- Be2 Br1 Cl3 (C2): HSE06 calculated band gap 7.35 eV
- In1 Y2 (P63/mmc): PBE calculated band gap 0.00 eV
- Cd1 F4 V1 (P21/c): HSE06 calculated band gap 1.40 eV
- LiMnC (F-43m): r2SCAN calculated band gap 0.00 eV
- La2 Li1 Na1 O4 (I-4m2): HSE06 calculated band gap 4.46 eV
- Ag1 F6 Lu1 Pb1 (P-62c): PBE0 calculated band gap 6.33 eV
- H1 Mn1 Na1 O1 (I212121): HSE06 calculated band gap 3.26 eV
- Ba2 Na2 O1 Te2 (Pccm): HSE06 calculated band gap 2.50 eV
- Ag1 K1 N2 O6 (R3): r2SCANh calculated band gap 3.57 eV
- orthorhombic LaScO3 (Pnma): r2SCANh calculated band gap 5.52 eV [observed: band gap = 6.0 eV (onset of optical conductivity)]
- Ba(ClO4)Cl (Pmn21): HSE06 calculated band gap 6.95 eV
- Cs4Pb2Sn3 (P21): HSE06 calculated band gap 1.09 eV
- CaO2 (Pa-3): DD-r2SCANH calculated band gap 7.76 eV
- LaIrBe (P4/nmm): PBE calculated band gap 0.00 eV
- CuInTeS (I212121): HSE06 calculated band gap 0.81 eV
- TiFeOsSi (F-43m): HSE06 calculated band gap 1.44 eV
- YbBeGe (P4/nmm): r2SCAN calculated band gap 0.00 eV
- As2 Cs2 Pt1 (Cmcm): HSEsol calculated band gap 1.74 eV
- Bi1 Cl3 (R-3): HSE06+D3 calculated band gap 4.02 eV
- Os6 Ta1 W1 (P63/mmc): PBE calculated band gap 0.00 eV
- rock-salt NaI: r2SCAN+rVV10 calculated band gap 4.47 eV [observed: band gap = 5.9 eV]
- Ca2ThS3 (P63/mmc), start: HSE06: GW (G0W0@HSE06) calculated band gap 0.41 eV
- Al1 Br2 I6 Li1 Si1 (P213): r2SCAN calculated band gap 3.33 eV
- Cu3PtTe2I3 (P-3m1): r2SCAN+rVV10 calculated band gap 0.14 eV